Simulation summary

Task: estimate the transition-state theory on rev-vdW-DF2//r²SCAN+rVV10 result for the reaction CoCp(CO)2 → Co(C5H5)(CO)* + CO (CoCp(CO)2 = dicarbonyl(cyclopentadienyl)cobalt) on model SiOCH: methylated a-SiO₂, 2.8 Si-CH₃ nm⁻², 1.4 OH nm⁻² (surface cell area 1.45 nm², p = 10 Pa) (remark: this method missed its lab check on sticking probabilities; one patch of a glass that a learned potential made; the slab may have a lower form; with estimated vibrations).
Answer: log10 of the rate constant from the adsorbed state in s⁻¹ at 250 °C -4.9

Task: estimate the ωB97M-V//ωB97X-D3(BJ) result for the gas-phase dissociation CH2=C=O⁺ → CH2C + O⁺ (parent molecule: ketene) (remark: not checked against measurements; unsure, as CCSD(T) disagrees).
Answer: energy of dissociation at 0 K 11.51 eV

Q: What does rev-vdW-DF2 give for CH₂NC adsorbed on the (010) surface of ScSi with mixed Sc/Si termination (lattice parameters c < a < b)?
A: The adsorbate net charge from Bader charge analysis is -2.16 e, the work function change upon adsorption at one adsorbate per 1.16 nm² is 0.34 eV and the largest harmonic frequency of the adsorbed species is 3095 cm^-1.

Experimentally, Zr2Si (I4/mcm) has a volume of 19.39 Å³/atom (diffraction).
Task: estimate the rev-vdW-DF2 result for Zr₂Si (space group I4/mcm).
Answer: cell volume per atom 19 Å3/atom

Task: estimate the r2SCAN result for a Zn atom (neighbours O at 1.89, 1.94, 2.00 and 2.05 Å; nearest metal Zn at 2.86 Å; 2.51 Å from the defect) at interstitial H (charge 0; as H on metal; nearest metals Zn at 1.7 Å, Zn at 1.8 Å, Zn at 2.5 Å, Zn at 2.8 Å and Zn at 2.8 Å) in amorphous In-Zn-O with In:Zn = 1:3 (remark: a learned potential made the glass; the structure isn't a minimum in HSE06; this form is never the stable one in HSE06).
Answer: spin-up minus spin-down s-electron count in the atomic PAW sphere -0.002 electrons, spin-up minus spin-down p occupancy of the atom's PAW sphere -0.002 electrons and n_d↑ − n_d↓ in the atom's PAW sphere 0.009 electrons

Q: What does r²SCAN + T-matrix and Boltzmann transport give for Ni on Al's site in alpha-Al2O3 (space group R-3c) (charge +1, no free-carrier scattering, 1e20 defects/cm³) (remark: this method missed its lab check on dopants that give free carriers; the defect's scattering is probably a little low)?
A: The average phonon-defect scattering rate at 2 THz is 0.20 ns⁻¹, the average phonon-defect scattering rate at 3 THz is 1.2 ns⁻¹, the average phonon-defect scattering rate at 4 THz is 4.3 ns⁻¹, the average phonon-defect scattering rate at 6 THz is 35 ns⁻¹, the average phonon-defect scattering rate at 8 THz is 60 ns⁻¹ and the average phonon-defect scattering rate at 12 THz is 66 ns⁻¹.

Task: estimate the PBEsol result for O interstitial at the 1/3⟨11-20⟩{1-100} edge dislocation in Ru (space group P6₃/mmc) (b = 1/3⟨11-20⟩, ξ ∥ [0001], gliding on (1-100), periodic images of the defect 8.5 Å apart along the line) (remark: the same calculation in r2SCAN missed its lab check in other metals).
Answer: binding energy to the dislocation (positive = attractive) 2.49 eV

Task: estimate the DD-RSH-CAM (Thomas-Fermi range) result for amorphous In-Nb-O (In:Nb = 5:1) (remark: a learned potential made the glass; not checked against measurements; this method's gaps are too wide, to judge by measurements on In-Ga-Zn oxides; larger cells give narrower gaps).
Answer: computed band gap counting localised tail states as part of the bands 4.06 eV

Q: What does scalar-relativistic MP2 give for a neutral F atom interacting with a second neutral F atom in vacuum (lowest state found, referenced to the free atoms) (remark: not checked against measurements)?
A: The interatomic potential at 0.8 Å is 28.32 eV, the interatomic potential at 0.9 Å is 13.41 eV, the interatomic potential at 1 Å is 5.462 eV, the interatomic potential at 1.1 Å is 1.317 eV, the interatomic potential at 1.2 Å is -0.727 eV and the interatomic potential at 1.3 Å is -1.593 eV.

Q: What does B3LYP-D4/C-PCM give for the sixth transition state in the aqueous cleavage of the Si-N bond of Si(CH3)(NH2)2-NHSiH3 (a cluster model of SiCN) by HF (3 further explicit waters, etchant at 1 mol/L, associative path; at this point: H transfer)?
A: The Si–N(leaving group) distance is 2.064 Å and the abs(ν_imag) is 1017 cm^-1.

Q: What does PBE0-D3(BJ)//ωB97X-D3(BJ) give for the gas-phase dissociative ionization e⁻ + Ru(acac)(cod) → Ru(acac) + cod⁺ + 2 e⁻ (acac: acetylacetonato, cod: 1,5-cyclooctadiene) (remark: not checked against measurements; a ground state's spin is unsure)?
A: The 0 K thermochemical limit for the reaction is 12.29 eV.

Task: estimate the RPBE result for Cu substituting for Al at the Σ5 (310)[001] symmetric tilt grain boundary in CsCl-type NiAl (one solute atom per 0.78 nm²) (remark: not checked against measurements).
Answer: Rice-Wang embrittlement energy per solute atom, signed negative for embrittlers and positive for cohesion enhancers, solute not redistributed after cleavage 0.47 eV

Task: estimate the LAK + Boltzmann transport with a constant mean free path result for Zr₂NiP₂ (space group P6₃/mmc) (r2SCAN-relaxed structure) (remark: the same calculation in r2SCAN missed its lab check).
Answer: Hall carrier concentration n_H at 295 K (from the magnitude of the mean R_H) 0.439 ×10²² cm⁻³ and 295 K Hall mobility per nm of MFP 3.19 cm²/Vs

Q: What does harmonic transition-state theory on RPBE//rev-vdW-DF2 give for the reaction Sc(Me-amd)Cp2* + H* → Sc(Me-amd)(Cp)* + CpH* on Al/Sc-terminated Al3Sc(111) (Me-amd: N,N'-dimethylacetamidinate) (remark: the path may rise further; only an estimate, as no saddle converged)?
A: The log10 k_fwd (s⁻¹ per site, unit coverages) at 200 °C is -1.3, the log10 k_fwd (s⁻¹ per site, unit coverages) at 300 °C is 1.4, the log10 k_fwd (s⁻¹ per site, unit coverages) at 400 °C is 3.2 and the log10 of the backward rate constant in site⁻¹ s⁻¹ at 300 °C and unit coverages is 5.8.

Q: What does HSE06 give for Ni₂AuSn₄ (space group R-3m) (r2SCAN-relaxed structure)?
A: The product of bulk resistivity and electron mean free path for current along a, with constant mean free path is 10.3 ×10⁻¹⁶ Ω m², the ρ₀λ product along c (constant mean free path approximation) is 23.3 ×10⁻¹⁶ Ω m² and the ρλ product (constant mean free path, from the direction-averaged conductivity) is 12.6 ×10⁻¹⁶ Ω m².

Task: estimate the transition-state theory on r²SCAN+rVV10 result for MoO2Cl2 adsorbed on a full inhibitor layer of bis(dimethylamino)dimethylsilane (bound by SiMe2(NMe2)2 + 2 H* → SiC4H13N* + C2H7N; 2.0 per nm²), less one molecule per cell, on amorphous WO₃ with an OH density of 4.1 nm⁻², as a model of native W oxide (surface cell area 1.46 nm², p = 10 Pa) (remark: not checked against measurements; one patch of a glass that a learned potential made; with estimated vibrations).
Answer: log10(equilibrium coverage) of the molecularly adsorbed species at 400 °C, as a fraction of sites and with reactions neglected -3.3

Task: estimate the PBE0-D3(BJ) on r²SCAN+rVV10 geometries result for the reaction Si-N + NH3 → Si-NH2 + H-N of one molecule with one Si-N bond in a-Si₃N₄ (for cleavage of one 1.8 Å bond selected for a low transition-state energy, where the attacked Si has 4 N neighbors and the departing N has 3 Si neighbors, with angles of 114° and 115° to the bond at that N) (remark: the same calculation in r2SCAN+rVV10 missed its lab check on reaction energies; a learned potential made the glass; other bonds change too; the attacked bond doesn't fully break).
Answer: energy change on reaction, starting from the free gas and the gas-free glass (negative when favoured) 0.24 eV

Task: estimate the PBEsol ΔSCF on r²SCAN+rVV10 geometries result for a surface Ru atom (bonded to 6 Al and 4 Ru, and to N of the adsorbate; 0.2 Å above the adsorbate-free surface's top heavy atom; one of 2 alike) beside intact adsorbed NH2 on bare, unpassivated (110) RuAl (coverage 1.00 × 10¹⁴ cm⁻²) (remark: its lab check passed, but had no case like this; its calibration, in a metal, may not carry over).
Answer: Ru 3d5/2 core-electron binding energy (CEBE) from E_F on a scale anchored to one measured line 279.03 eV

Q: What does r²SCAN-D4//ωB97X-D3(BJ) give for the gas-phase protolysis SiH2Cl2 + HCOOH → SiHCl2OCHO + H2?
A: The ΔH_rxn at 298 K is -83.2 kJ mol⁻¹.

Q: What does rev-vdW-DF2 with HSE06 band edges give for zirconium-site lead in HfZrO₄ (space group P-1) (chemically ordered alloy, elemental reservoirs (Δμ_i = 0 for all species)) (remark: not checked against measurements)?
A: The defect formation energy E^f for a mid-gap Fermi level is 8.52 eV and the preferred defect charge q with the electron chemical potential at mid-gap is 0.00 e.

Task: estimate the r²SCAN+rVV10 result for the reaction Si-CH3 + NH3 → Si-NH2 + CH4 of one molecule with one Si-CH3 bond in hydrogenated amorphous silicon carbide (SiC:H) with 42% H (modelled as Si40C44H60) (at one 1.89 Å bond picked as typical, with the attacked Si bonded to 4 C, and the leaving C to 3 H and 1 Si at angles of 111°, 111° and 112° to the bond, before the molecule comes) (remark: the glass is a bond-switching model).
Answer: q_Bader(attacked Si) 2.72 e and partial charge (Bader) on the leaving C -0.70 e

Q: What does LAK ΔSCF on r²SCAN geometries give for a Zn atom (neighbours O at 1.80, 1.88 and 1.98 Å; nearest metal Zn at 2.71 Å; 2.51 Å from the defect) at an O vacancy (charge +2; the missing O was bonded to 2 Ga and 2 Zn; nearest metals Ga at 1.8 Å, Ga at 2.4 Å, Zn at 2.5 Å, Zn at 2.8 Å and Zn at 2.8 Å) in amorphous Ga-Zn oxide (Ga:Zn = 1:1) (remark: not checked against measurements; a learned potential made the glass; includes a lasting rearrangement of the glass; without the cell's charged background, about 0.2 eV higher per unit of positive charge)?
A: The ΔBE(Zn 2p) relative to the Zn mean in the defect-free film is 0.39 eV.

Q: What does transition-state theory on rev-vdW-DF2//r²SCAN+rVV10 give for the reaction RuO4 → RuO3* + O* on bare W(110) (1.13 nm² cell, gas at 10 Pa) (remark: this method missed its lab check on sticking probabilities; a higher saddle may lie on the way; a lower, reacted state exists; an upper limit; no saddle was found; other bonds change too)?
A: The log10 of the site-normalised net rate (s⁻¹) at 150 °C, parallel reactions not considered is 4.3, the log10 of the site-normalised net rate (s⁻¹) at 250 °C, parallel reactions not considered is 4.3, the log10 of the site-normalised net rate (s⁻¹) at 350 °C, parallel reactions not considered is 4.2 and the log10 of the site-normalised net rate (s⁻¹) at 450 °C, parallel reactions not considered is 4.2.

Task: estimate the DD-PBE0 result for molecular H₂ trapped interstitially in an amorphous In/Ga/Zn oxide, In:Ga:Zn = 1:3:6 (E_F at the CBM, relative to H₂ gas) (remark: a learned potential made the glass; not checked against measurements).
Answer: site-to-site standard deviation of the formation energy E_f of undissociated H₂ beside voids (charge 0) 0.11 eV

Q: What does a collision-limit estimate on ωB97M(2)//PBE0-D3(BJ) give for the gas-phase reaction GaEt3(NH2Me) → GaEt3 + MeNH2 (remark: not checked against measurements)?
A: The log10(k∞,max/s⁻¹) at 200 °C is 9.4, the log10(k∞,max/s⁻¹) at 300 °C is 10.9 and the log10(k∞,max/s⁻¹) at 400 °C is 12.0.

Q: What does B2GP-PLYP-D3(BJ)//ωB97X-D3(BJ) give for the gas-phase dissociative ionization e⁻ + MoCp2Me2 → MoCpMe2⁺ + Cp + 2 e⁻ (remark: not checked against measurements; a ground state's spin is unsure)?
A: The 0 K thermochemical limit for the reaction is 10.35 eV.

Task: estimate the r2SCAN result for oxygen-site nitrogen neighboring an indium monovacancy in bixbyite In₂O₃ (lowest-energy configuration for each charge state) (remark: not checked against measurements).
Answer: lowest principal elastic dipole moment at charge +4 and E_F = E_v (positive sign: defect expands the lattice) 8.5 eV, median eigenvalue of P_ij for q = +4 and E_F = E_v (positive = lattice expansion) 14.5 eV and highest principal component of the elastic dipole tensor, P_max (charge state +4, Fermi level at the valence band maximum, positive for expansion of the host) 18.3 eV

Task: estimate the transition-state theory on rev-vdW-DF2//r²SCAN+rVV10 result for the reaction Mo(C6H6)2 → Mo(C6H6)* + C6H6 on Cu₂O(100) with 5.6 bridging OH/nm² (model of native copper oxide) (surface cell area 1.43 nm², p = 10 Pa) (remark: this method missed its lab check on sticking probabilities; a higher saddle may lie on the way; a lower path may exist; an unconfirmed saddle; its electronic state is in doubt; with estimated vibrations).
Answer: Arrhenius parameter E_a for the rate constant from the adsorbed state at 250 °C 1.58 eV and log10 of the rate constant from the adsorbed state in s⁻¹ at 250 °C -1.7

Q: What does r²SCAN+rVV10 give for wurtzite AlN with Be on 25% of the cation sites and Ti on 25% of the cation sites (stress-free, one quasi-random Al24Be12Ti12N48 cell)?
A: The effective coordination number of aluminum is 4.0, the mean bond distance of Al to its bonded neighbours is 1.883 Å, the effective coordination number of beryllium is 3.6, the mean bond distance of Be to its bonded neighbours is 1.780 Å, the effective coordination number of titanium is 3.9 and the mean bond distance of Ti to its bonded neighbours is 1.921 Å.

Task: estimate the transition-state theory on r²SCAN+rVV10 with PBEsol's prefactor result for a single Ru adatom on Ir(110) (remark: this method missed its lab check on barriers; the program warned about an electronic state; functionals disagree on its spin; the slab's magnetism may be an artefact).
Answer: Γ_hop per path in the easiest direction at 25 °C 0.00032 s⁻¹, Γ_hop per path in the easiest direction at 100 °C 0.43 s⁻¹, Γ_hop per path in the easiest direction at 250 °C 1600 s⁻¹ and Γ_hop per path in the easiest direction at 400 °C 150000 s⁻¹

Q: What does RPBE give for a single Mo adatom on Co(0001) with Cr in a quarter of its top layer (remark: the added element's arrangement is assumed)?
A: The distance to the closest Co atom at the energetically most favorable site is 2.24 Å, the adsorption height at the most stable site, measured from the clean surface's topmost atom is 1.49 Å, the atoms-in-molecules (AIM) charge at the lowest-energy site is 0.26 e and the absolute Hirshfeld spin moment of the adatom at its most stable site is 0.38 Bohr magnetons.

Q: What does ωB97M-V/C-PCM//B3LYP-D4 give for the aqueous cleavage of the Mo-O bond of MoO2(OH)-OMoO2OH (a cluster model of MoO3) by acetic acid (3 further explicit waters, etchant at 1 mol/L, an alternative to the lowest path found, a path on which the metal first binds the new group) (remark: this method missed its lab check; the metal has fewer neighbors than in many solids, so may react far more easily than its film; the metal may hold too few waters; ωB97M-V's barriers on metals are below measured ones; forms with a further bridge, which can be much lower, were left out)?
A: The Gibbs free energy of activation ΔG‡ at 25 °C for the greatest climb from the reactants or any previously reached minimum is 97.6 kJ mol⁻¹.